Simulation summary

| Compound | Space group | Case | Theory | Mean atomic volume [A^3/atom] | lab value |
|---|---|---|---|---|---|
| urea (CH4N2O) | P-421m | - | HSE06+D3 | 8.9 | volume 9.11 Å³/atom (293 K, diffraction) |
| Pt2Pd3Si4 | P3m1 | at 10 GPa | BEEF-vdW | 15.4 | - |
| Ru₂Nb₂C₃ | C2/m | - | PET-OMat-S (machine-learned potential) | 12.2 | - |
| Ta₄TiNbFe₂ | P4/mmm | - | DFT (PBEsol) | 15.5 | - |